Computed values

γ-Si3N4 in Fd-3m, #227, (001)-plane biaxial strain: +1.5% by r²SCAN -> density 3.958 g/cm³, mean distance to the nearest neighbour 1.809 Å, shortest distance from Si to its first shell of neighbours 1.786 Å, longest distance from Si to its first shell of neighbours 1.900 Å, strain normal to the (001) plane -1.052 % [experimental value: unstrained Si3N4 (γ, Fd-3m): density 4 g/cm³]
WTaSe2S2, two-dimensional crystal by GGA-PBEsol (remark: doubtful) -> work function 5.52 eV
WC-type VN in P-6m2, #187, pressurized to 9 GPa by BLYP -> volume 8.7 Å³ per atom [experimental value: VN (Fm-3m) at ambient pressure: volume 8.79 Å³/atom (diffraction)]
rhombohedral C3Si in R3m, #160 by optB88-vdW -> volume 8.2 Å³ per atom